{"formula": "TiWO4", "sg": "I-4m2", "case": "-2.25% biaxial strain in the (001) plane, other dimensions held", "xc": "r²SCAN", "density of states N(E) averaged over approximately EF ± 0.2 eV [states/eV per atom]": 0.244, "energy difference ΔE with respect to the unstrained lattice [meV per atom]": 28.79, "average in-plane stress (σxx + σyy)/2 (tensile > 0) [GPa]": -20.23}
{"formula": "monoclinic HfMo3N4", "sg": "C2/m, monoclinic", "xc": "LDA", "density of states N(E) averaged over approximately EF ± 0.2 eV [states/eV per atom]": 0.377}
{"formula": "orthorhombic BaSrRu2O6", "sg": "Amm2, orthorhombic", "case": "(001) biaxial strain, ε = +2.4%", "xc": "PBE", "density of states N(E) averaged over approximately EF ± 0.2 eV [states/eV per atom]": 0.636}
{"formula": "PtSn4", "sg": "Ccce", "xc": "PW91", "density of states N(E) averaged over approximately EF ± 0.2 eV [states/eV per atom]": 0.335}
{"formula": "orthorhombic GdGa", "sg": "Cmcm, orthorhombic", "case": "(001) biaxial strain, ε = +0.5%", "xc": "PBEsol", "density of states N(E) averaged over approximately EF ± 0.2 eV [states/eV per atom]": 0.833, "mean Fermi velocity ⟨vF⟩ [10⁵ m/s]": 2.885, "spin polarization P close to the Fermi level [%]": -3.23, "highest spin moment of any atom [Bohr magnetons]": 6.922, "energy difference ΔE with respect to the unstrained lattice [meV per atom]": 0.321, "average in-plane stress (σxx + σyy)/2 (tensile > 0) [GPa]": 0.543, "experiment": "GdGa (Cmcm): ordered moment 6.7 μB (for Gd, give or take 0.4, at 3.6 K, by neutron diffraction, on a powder)"}
{"formula": "rhombohedral KLiBr3", "sg": "R3c, rhombohedral", "case": "lattice fixed to that of KAgBr3", "xc": "LAK", "density of states N(E) averaged over approximately EF ± 0.2 eV [states/eV per atom]": 1.393}
{"formula": "trigonal WZrS3Se", "sg": "P3m1, trigonal", "case": "at 2 GPa", "xc": "GFN1-xTB (tight binding)", "remark": "doubtful: it relaxed to a cell whose proportions differ from the given one's by over 8%", "density of states N(E) averaged over approximately EF ± 0.2 eV [states/eV per atom]": 0.453}
{"formula": "HgZnSTe", "sg": "R3m", "xc": "rSCAN", "density of states N(E) averaged over approximately EF ± 0.2 eV [states/eV per atom]": 0.051}
{"formula": "hexagonal CaCdSn", "sg": "P-62m, hexagonal", "xc": "LDA", "density of states N(E) averaged over approximately EF ± 0.2 eV [states/eV per atom]": 0.133}
{"formula": "orthorhombic ordered Nb0.25Ta0.75Si", "sg": "Pmmm, orthorhombic", "case": "at 20 GPa", "xc": "PBEsol", "density of states N(E) averaged over approximately EF ± 0.2 eV [states/eV per atom]": 0.398}
{"formula": "orthorhombic Ag3Sn", "case": "[001] axis strained uniaxially by -0.8%", "xc": "r²SCAN+rVV10", "density of states N(E) averaged over approximately EF ± 0.2 eV [states/eV per atom]": 0.270}
{"formula": "rhombohedral Lu2AsBi", "sg": "R-3m, rhombohedral", "xc": "PBEsol", "density of states N(E) averaged over approximately EF ± 0.2 eV [states/eV per atom]": 0.193, "mean Fermi velocity ⟨vF⟩ [10⁵ m/s]": 7.024}
{"formula": "orthorhombic HfZrNb2N4", "sg": "Pmm2, orthorhombic", "case": "(001) biaxial strain, ε = -1%", "xc": "r²SCAN+rVV10", "density of states N(E) averaged over approximately EF ± 0.2 eV [states/eV per atom]": 0.413}
{"formula": "β-strontium disilicide", "case": "(001) biaxial strain, ε = -0.75%", "xc": "PBE", "density of states N(E) averaged over approximately EF ± 0.2 eV [states/eV per atom]": 0.288, "energy difference ΔE with respect to the unstrained lattice [meV per atom]": 0.859, "average in-plane stress (σxx + σyy)/2 (tensile > 0) [GPa]": -0.798}
{"formula": "cubic VFe2Al", "sg": "Fm-3m, cubic", "xc": "LDA", "density of states N(E) averaged over approximately EF ± 0.2 eV [states/eV per atom]": 0.112}
{"formula": "orthorhombic ZrTaNb2N4", "sg": "Pmm2, orthorhombic", "case": "(001) biaxial strain, ε = -1%", "xc": "r²SCAN", "density of states N(E) averaged over approximately EF ± 0.2 eV [states/eV per atom]": 0.336, "energy difference ΔE with respect to the unstrained lattice [meV per atom]": 4.750, "average in-plane stress (σxx + σyy)/2 (tensile > 0) [GPa]": -6.817}